DFT results

| formula | symmetry | case | theory | remark | result | expt. |
|---|---|---|---|---|---|---|
| KIn2Cl3 | No. 71 | - | GGA-PBE | doubtful | electron effective mass m* 0.50 m0 | - |
| VTi3Si4 | No. 6 | - | GGA-PBE | - | cell volume per atom 14.5 Å³ per atom | - |
| AuAsP2O7 | No. 5 | - | MACE-MPA-0 (machine-learned potential) | - | cell volume per atom 13.7 Å³ per atom | - |
| SnSSe | - | free-standing 2D crystal | GGA-PBE | - | calculated E_gap 1.00 eV | - |
| LaMnZn2 | No. 123 | - | LDA | - | magnetic moment 0.78 Bohr magnetons per atom | - |
| W3MoS8 | No. 44 | uniaxial strain ε = -3% along [100] | optB88-vdW | doubtful | electron effective mass m* 0.60 m0 | - |
| HfNbO4 | No. 166 | - | GGA-PBE | - | calculated E_gap 0.00 eV | - |
| KLaZr2O6 | No. 121 | (001) biaxial strain, ε = +2.4% | SevenNet-l3i5 (machine-learned potential) | - | cell volume per atom 14.8 Å³ per atom | - |
| Sn7Si | No. 156 | (0001) biaxial strain, ε = +1.5% | AM05 | - | cell volume per atom 33.8 Å³ per atom | - |
| TiHf2Si6 | No. 21 | - | GGA-PBEsol | - | volumetric mass density 6.963 g/cm^3; average distance from each atom to its closest neighbor 2.606 Å; unit-cell parameter a 4.823 Å; b 8.433 Å; c 6.725 Å; Hf-site bond length averaged over the 10 nearest neighbours 2.751 Å | - |
| Al2O3 (alumina) | No. 148 | (0001) biaxial strain, ε = -3% | GGA-PBE | - | cell volume per atom 8.8 Å³ per atom | unstrained Al2O3 (R-3c): volume 8.49 Å³/atom (diffraction) |
| L12 NbZn3 | Pm-3m | - | r²SCAN | - | bulk modulus K 137 GPa | - |
| CuHg3 | No. 139 | - | MACE-MPA-0 (machine-learned potential) | - | E_form 0.26 eV/atom | - |
| Li2BiNbO6 | R-3 | +1% biaxial strain in the (0001) plane | LDA (VWN) | - | hole effective mass mh* harmonically averaged over directions 2.088 m0 | - |
| Pt3Ge | No. 12 | under 6 GPa pressure | GGA-PBE | doubtful | N(E) within ~0.2 eV of EF 0.247 states/eV per atom | - |
| Zr5C2N3 | No. 166 | under 8 GPa pressure | LDA | - | calculated E_gap 0.00 eV | - |
| Cd2Sn2SSe3 | No. 160 | (10-10) biaxial strain, ε = -1% | PET-MAD-S 1.6 (machine-learned potential) | - | strain energy Es 1.203 meV per atom; average in-plane normal stress (+ tensile, − compressive) -0.856 GPa | - |
| LiRh | No. 187 | biaxially strained by -3% in the (0001) plane, cell otherwise fixed | GGA-PBEsol | without LO-TO splitting | top zone-centre optical mode 459 1/cm | - |
| wurtzite GaP | P63mc | - | GFN1-xTB (tight binding) | - | G_VRH 38.32 GPa; isotropic Young's modulus in the Voigt–Reuss–Hill (VRH) scheme 97.01 GPa; C11 125.2 GPa; C12 46.88 GPa; C13 32.75 GPa; C33 146.3 GPa | GaP (F-43m): shear modulus 56 GPa (polycrystal, 298 K); GaP (zincblende, F-43m): Young's modulus 142.9 GPa (isotropic polycrystal average) |
| TiCu | No. 129 | (001) biaxial strain, ε = -4.5% | EAM (force field) | - | softest optical mode frequency at q = 0 (negative if unstable) 163.2 1/cm | - |
| NaAu3O2 | No. 164 | - | GGA-PBE | - | calculated min. direct gap 1.530 eV | - |
| Zr4AlN3 | P63/mmc | - | r²SCAN | - | cell volume per atom 14.2 Å³ per atom | - |
| alpha′-Ag3In | Pm-3m | - | WC | - | avg. Fermi velocity vF 11.75 10⁵ m/s | - |
| Mo3NbS5Se3 | No. 156 | - | GFN1-xTB (tight binding) | doubtful: it relaxed to a cell whose proportions differ from the given one's by over 8% | C33 90.02 GPa; C44 4.69 GPa; polycrystalline Poisson's ratio ν (Hill average) 0.323 | - |
| wurtzite gallium nitride | No. 186 | -1.5% strain along [0001], no Poisson relaxation | GGA-PBEsol | - | softest optical mode frequency at q = 0 (negative if unstable) 135.9 1/cm; mean clamped-ion dielectric constant 5.768; polarization-averaged long-wavelength refractive index 2.402; birefringence Δn (ne − no) 0.024 | unstrained GaN (hexagonal, P63mc): electronic permittivity 5.35 (298 K); unstrained GaN (wurtzite, P63mc): refractive index 2.35 (at 1000 nm) |
| WReS4 | P-6m2 | at 3 GPa | rev-vdW-DF2 | - | magnetic moment 0.00 Bohr magnetons per atom | - |
| Ir2TlPb2 | P-3m1 | - | GGA-PBEsol | - | volumetric mass density 15.58 g/cm^3; average distance from each atom to its closest neighbor 2.803 Å; unit-cell parameter a 4.702 Å; c 5.585 Å; Pb-site bond length averaged over the 5 nearest neighbours 2.860 Å | - |
| TaIrO4 | No. 14 | under 20 GPa pressure | r²SCAN+D3(BJ)-ATM | doubtful | hole effective mass mh* harmonically averaged over directions 1.081 m0 | - |
| La2Ag5Al | No. 166 | - | PW91 | - | N(E) within ~0.2 eV of EF 0.561 states/eV per atom | - |
| Hf2ZrMoN4 | P-6m2 | P-6m2 order with 14% unlike pairs | PET-OMAD-S (machine-learned potential) | - | E_form -1.28 eV/atom | - |
| InGa2As3 | P3m1 | - | GGA-PBEsol | doubtful | G_VRH 31.69 GPa; isotropic Young's modulus in the Voigt–Reuss–Hill (VRH) scheme 81.39 GPa; C11 105.8 GPa; C12 46.69 GPa; C13 32.99 GPa; C33 128.9 GPa | - |
| TiZrC2 | P4/mmm | - | SevenNet-0 (machine-learned potential) | - | G_VRH 158.6 GPa; isotropic Young's modulus in the Voigt–Reuss–Hill (VRH) scheme 393.2 GPa; C11 459.0 GPa; C12 198.0 GPa; C13 99.24 GPa; C33 552.2 GPa | - |